When the copper manganese oxide CuMnO2 in P-1 (+3% (001) biaxial strain) is calculated with DFT-PBEsol, the max. atomic spin moment ms is 3.526 μB, the elastic strain energy is 10.13 meV per atom and the average of the two in-plane principal stresses (tension taken as positive) is 4.949 GPa. When unstrained CuMnO2 (triclinic, magnetically ordered, P-1) is measured, the ordered moment is 3.05 μB (powder, for Mn, earlier neutron diffraction).

When Al7P2As5 in R3m (-1% (0001) biaxial strain) is calculated with DFT-PBE, the computed smallest direct gap is 2.032 eV.